Computed values

Q: What does HSEsol give for Pt substituting for V in Ni3V2O8 (space group Cmce) (1 in 4)?
A: The computed largest eigenvalue gap in the neighborhood of the Fermi level is 1.520 eV, the computed E$_{LUMO}$ − E$_{HOMO}$ is 1.520 eV, the net μ$_{spin}$ per cell is 11 μB and the highest spin magnetic moment among all atomic sites is 1.693 μB.
Experimentally, undoped Ni3V2O8 (Kagome staircase, commensurate antiferromagnetic state, Cmce) has a band gap of 2.35 eV (single crystal, 1.6 K, optical absorption).

Q: What does HSE give for F incorporated on the O sublattice (4-fold site) in Cu$_2$ZnSiO$_4$ (space group C2/m, #12) (substituted fraction x = 1/16)?
A: The computed largest eigenvalue gap in the neighborhood of the Fermi level is 1.762 eV and the computed E$_{LUMO}$ − E$_{HOMO}$ is 0.000 eV.

Task: estimate the r²SCAN result for the neutral F vacancy (6-fold site) in Rb$_4$TlF$_5$ (space group I4, #79) (40-atom host supercell).
Answer: computed largest eigenvalue gap in the neighborhood of the Fermi level 3.175 eV and computed E$_{LUMO}$ − E$_{HOMO}$ 1.115 eV

Task: estimate the PBE0 result for Ga$_6$Se$_5$S (space group P3m1, #156).
Answer: computed largest eigenvalue gap in the neighborhood of the Fermi level 2.485 eV and computed E$_{LUMO}$ − E$_{HOMO}$ 2.485 eV

Task: estimate the vdW-DF-cx result for cubic In$_2$O$_3$.
Answer: computed largest eigenvalue gap in the neighborhood of the Fermi level 1.046 eV and computed E$_{LUMO}$ − E$_{HOMO}$ 1.046 eV
Experimentally, In2O3 (Ia-3) has a band gap of 2.7 eV.

Q: What does AM05 give for Si incorporated on the Pb sublattice in tetragonal PbTiO$_3$ (space group P4mm, #99) (substituted fraction x = 1/8)?
A: The computed largest eigenvalue gap in the neighborhood of the Fermi level is 1.342 eV and the computed E$_{LUMO}$ − E$_{HOMO}$ is 0.403 eV.

Task: estimate the HSE result for a neutral As-on-In antisite defect in In$_2$Al$_2$P$_3$As (space group Fmm2, #42) (32-atom host supercell).
Answer: computed largest eigenvalue gap in the neighborhood of the Fermi level 0.730 eV and computed E$_{LUMO}$ − E$_{HOMO}$ 0.730 eV

Task: estimate the GGA-PBEsol result for In incorporated on the Sn sublattice in orthorhombic SrSnO$_3$ (space group Pnma, #62) (x_In = 12.5%).
Answer: computed largest eigenvalue gap in the neighborhood of the Fermi level 2.135 eV and computed E$_{LUMO}$ − E$_{HOMO}$ 0.000 eV
When undoped SrSnO3 (Pnma) is measured, the band gap is 4.1 eV.

Task: estimate the HISS result for P incorporated on the S sublattice in CuBSSe (space group I2$_1$2$_1$2$_1$, #24) (substituted fraction x = 1/8).
Answer: computed largest eigenvalue gap in the neighborhood of the Fermi level 1.528 eV, computed E$_{LUMO}$ − E$_{HOMO}$ 1.129 eV, net μ$_{spin}$ per cell 1 μB and highest spin magnetic moment among all atomic sites 0.221 μB

Task: estimate the DD-RSH-CAM result for Tl$_2$O (space group R-3m, #166).
Answer: computed largest eigenvalue gap in the neighborhood of the Fermi level 0.885 eV and computed E$_{LUMO}$ − E$_{HOMO}$ 0.885 eV

Q: What does r2SCAN+D3(BJ) give for P substituting for S (site 2 of 3) in W2S3Se (space group P1) (1 in 18)?
A: The computed largest eigenvalue gap in the neighborhood of the Fermi level is 0.984 eV and the computed E$_{LUMO}$ − E$_{HOMO}$ is 0.000 eV.

Task: estimate the HSEsol result for a neutral Si-on-Sn antisite defect (site 1 of 2) in Sn$_3$Si$_5$ (space group P-4m2, #115) (32-atom host supercell).
Answer: computed largest eigenvalue gap in the neighborhood of the Fermi level 0.649 eV and computed E$_{LUMO}$ − E$_{HOMO}$ 0.649 eV

Q: What does DD-RSH-CAM give for Te incorporated on the S sublattice (next to 1 Cd and 3 Hg) in MgCdHg$_6$S$_8$ (space group P-42m, #111) (substituted fraction x = 1/16)?
A: The computed largest eigenvalue gap in the neighborhood of the Fermi level is 1.050 eV and the computed E$_{LUMO}$ − E$_{HOMO}$ is 1.050 eV.

Task: estimate the DFT-LDA result for Hg incorporated on the Na sublattice in NaAgF$_2$ (space group R-3m, #166) (substituted fraction x = 1/7).
Answer: computed largest eigenvalue gap in the neighborhood of the Fermi level 1.044 eV and computed E$_{LUMO}$ − E$_{HOMO}$ 0.000 eV

Task: estimate the HSEsol result for Sb incorporated on the P sublattice (site 2 of 2) in Cu$_3$P$_2$O$_8$ (space group R3, #146) (substituted fraction x = 1/4) (remark: not the ground state; doubtful).
Answer: computed largest eigenvalue gap in the neighborhood of the Fermi level 2.794 eV

Q: What does DFT-LDA give for MgZn$_2$S$_3$ (space group P31m, #157)?
A: The computed largest eigenvalue gap in the neighborhood of the Fermi level is 2.197 eV and the computed E$_{LUMO}$ − E$_{HOMO}$ is 2.197 eV.